Calculated properties

Formula	Symmetry	Case	Method	Remark	Result	observed
(100)-oriented ε-Cu3Sn surface	Pmmn	4.3 Å film	PBE+D3(BJ)	-	work function 4.58 eV	-
YNi5	P6/mmm	-	r²SCAN	-	electronic DOS in a window of about ±0.4 eV centered on the Fermi energy 0.858 states/eV per atom; DOS spin polarization near EF -50.96 %; highest spin moment of any atom 0.509 Bohr magnetons	-
ZrSnGe2O8	P-1	-	PBEsol	-	effective mass of electrons 0.31 m_e	-
PbSbS2Br	C2/m	(100) surface, 6.8 Å film	WC	-	IP 4.85 eV	-
(110)-oriented ZrTaSi4 surface	F222	4.3 Å film	PBE	-	electronic DOS in a window of about ±0.2 eV centered on the Fermi energy 0.642 states/eV per atom	-
(0001)-oriented t-Te surface	-	6.0 Å film	LDA	-	computed lowest direct bandgap 0.948 eV	bulk Te (P3121): band gap = 0.34 eV (300 K)
Zn2Cd3S4Te	I-4m2	Va_Zn (q = 0) defect, 30-atom cell	PBEsol	-	mean outward displacement of first-shell atoms from the defect site 0.028 Å; displacement d_max of the most displaced host atom 0.271 Å	-
(11-20)-oriented AgInGe2O6 surface	R-3	5.2 Å film	HSE06@PBE	-	computed energy band gap 2.49 eV	-
(11-20)-oriented Sn2CGe surface	R3m	4.0 Å film	PBEsol	-	IP 4.46 eV	-
VMo3N4	P-3m1	F_N defect (next to 6 Mo), under -1% of biaxial strain in the (0001) plane, 6.25% F	WC	-	electronic DOS in a window of about ±0.4 eV centered on the Fermi energy 0.454 states/eV per atom	-
KMn2As2	I4/mmm	Al substituting for Mn, 1 in 10	PBE	-	total magnetization of the cell 3.481 Bohr magnetons; highest spin moment of any atom 3.126 Bohr magnetons	-
RuZnB4	Pmm2	-	PBE	-	a-axis lattice constant 2.844 Å; lattice constant b 4.768 Å; lattice parameter c 4.072 Å; ρ 6.306 g/cm³; average distance from each atom to its closest neighbor 1.896 Å; shortest nearest-neighbor distance 1.726 Å	-
In2GaAlAs4	I-4	-	PBEsol	-	a-axis lattice constant 5.890 Å; lattice parameter c 11.67 Å	-
rock-salt TbSe	Fm-3m	(110) surface, 4.1 Å film	PBEsol	-	surface energy 1.00 J/m2	-
NiAl3	Cmmm	-	r²SCAN	-	electronic DOS in a window of about ±0.4 eV centered on the Fermi energy 0.406 states/eV per atom	-
(110)-oriented CsRbSnBr6 surface	F-43m	15.7 Å film	PBE	-	IP 6.64 eV	-
(001)-oriented Ta2C surface	Fd-3m	6.6 Å film	optB88-vdW	-	electronic DOS in a window of about ±0.2 eV centered on the Fermi energy 0.691 states/eV per atom	-
(110)-oriented NbP surface	I41md	8.2 Å film	PBEsol	doubtful: it includes the strain energy of another functional's geometry	surface energy 2.50 J/m2	-
GaP	R-3m	under +0.75% of biaxial strain in the (0001) plane	HSE06@PBE	-	computed widest band gap in the vicinity of the Fermi level 1.462 eV; computed energy gap between occupied and unoccupied states 1.462 eV	GaP (F-43m): band gap = 2.24 eV (p-type)
TiSi2O6	C222	Si_Ti (q = 0) defect, 36-atom cell	PBEsol	-	mean outward displacement of first-shell atoms from the defect site -0.162 Å; displacement d_max of the most displaced host atom 0.243 Å	-
(11-20)-oriented CdMgTe2 surface	P3m1	11.4 Å film	PBEsol	-	surface energy 0.29 J/m2	-
Y2ZnHg	Fm-3m	-	SCAN	doubtful: it includes the strain energy of another functional's geometry	E_form -0.62 eV/atom	-
(11-20)-oriented Ga5P2As3 surface	R3m	6.0 Å film	PET-OMAD-S (machine-learned potential)	-	surface energy 0.75 J/m2	-
SnSSe	P-3m1	As_Se defect, 1 in 8	PBE+D3(BJ)	doubtful: the moment doesn't fit the electron count, so bands are partly filled on this k-mesh	computed widest band gap in the vicinity of the Fermi level 0.322 eV; computed energy gap between occupied and unoccupied states 0.000 eV	SnSSe (alloy, P-3m1): band gap = 1.59 eV (nanostructure, diffuse reflectance)
FeB-type TiSi	Pnma	(100) surface, 6.5 Å film	PBEsol	-	work function 3.01 eV	-
ZrW3Te8	Pm	-	optB88-vdW	doubtful: it includes the strain energy of another functional's geometry	E_form -0.14 eV/atom	-
WSSe	P-6m2	neutral S-on-Se antisite (site 1 of 2), 36-atom cell	PBE+D3(BJ)	-	mean outward displacement of first-shell atoms from the defect site -0.033 Å; displacement d_max of the most displaced host atom 0.033 Å	-
2H-GaS	-	atomically thin sheet, 1 layer	HSE06@PBE	-	IP 6.80 eV	GaS (P63/mmc): ionisation energy = 6.5 eV
Sn4Ge4Te9S3	P1	-	rVV10	-	E_mix (ref. SnGeS3 and SnGeTe3, both P21/c) 12.06 meV/atom	-
Pd2HgCoO4	C2/m	-	LDA	-	a-axis lattice constant 11.84 Å; lattice constant b 2.799 Å; lattice parameter c 5.947 Å; ρ 9.057 g/cm³; average distance from each atom to its closest neighbor 1.918 Å; ∠(a, c) of the conventional cell 93.20 deg	-
NbSnS4	P2/m	sheet, 1 layer	r²SCAN+D3(BJ)-ATM	-	electronic DOS in a window of about ±0.2 eV centered on the Fermi energy 0.447 states/eV per atom	-
Pt2Cu2Te3S	I4/mmm	-	SevenNet-l3i5 (machine-learned potential)	-	Voigt–Reuss–Hill shear modulus 29.53 GPa; Young's modulus E in the Hill approximation 81.11 GPa; highest Gamma-point phonon wavenumber of the calculated cell 150.5 cm-1; VRH Poisson's ratio 0.373; longitudinal sound velocity vl (polycrystalline) 3.878 km s⁻¹; polycrystalline shear wave velocity 1.744 km s⁻¹	-